DFT results

At the SevenNet-l3i5 (machine-learned potential) level, tetragonal Al2 La1 Lu1 O6 (P4/mmm) shows a C44 of 127.7 GPa, a Poisson's ratio (Voigt–Reuss–Hill average) of 0.265, a polycrystalline longitudinal sound velocity of 6.899 km s⁻¹, a speed of sound (shear waves, polycrystal) of 3.903 km s⁻¹ and an elastic-constant Debye temperature T_D of 589.8 K. According to GFN1-xTB (tight binding), rhombohedral Bi2Se3 (R-3m) (+2% biaxial strain in the (0001) plane) has a lowest optical phonon frequency at Γ (imaginary shown as negative) of 36.84 cm-1. According to r²SCAN, monoclinic Nb1 Ru2 Si2 Zr1 (Pm) (biaxially strained by +1% in the (010) plane) has a maximum distance from Si to its first-shell neighbors of 2.790 angstrom and a lattice strain perpendicular to the (010) planes of -1.274 %. According to LAK, rhombohedral Bi1 Cl1 Hg2 (R3m) has an average DOS within approximately ±0.2 eV of the Fermi level of 0.195 states/eV per atom. According to PBE+SOC, orthorhombic hafnium monosilicide (Cmmm) has a calculated E_gap of 0.00 eV. According to PBE0, wurtzite InSb (P63mc) (remark: doubtful: the run may have ended in a false, metastable or unconverged electronic or spin state) has a calculated smallest valence-to-conduction band gap at the same k-point of 0.357 eV. Experimentally, InSb (ZnS type, F-43m) has a band gap of 0.17 eV (298 K). According to DFT-LDA, SrMnSO2 (P4/mmm) has a formation energy per atom of -1.86 eV/atom. At the GGA-PBE level, beta-Ca3Al2N4 (-2% [001] uniaxial strain) shows a cell volume per atom of 13.4 Å³ per atom. When unstrained Ca3Al2N4 (C2/c) is measured, the volume is 13.42 Å³/atom (293 K, diffraction). At the GGA-PBE level, SOD-magnesium monoxide (biaxially strained by -1% in the (001) plane) shows a calculated smallest valence-to-conduction band gap at the same k-point of 2.869 eV. In the lab, unstrained MgO (rock-salt, Fm-3m) shows a band gap of 7.8 eV (approximate). At the GGA-PBE level, rhombohedral Ag1 Al2 Cd4 Ir1 (R3m) (pressurized to 5 GPa) shows an average DOS within approximately ±0.2 eV of the Fermi level of 0.369 states/eV per atom. According to r²SCAN+D4, trigonal Hg1 Mg1 Se2 (P3m1) has a lowest optical phonon frequency at Γ (imaginary shown as negative) of 32.45 cm-1. According to PBE0, In2PAs (R3m) has a calculated smallest valence-to-conduction band gap at the same k-point of 1.214 eV.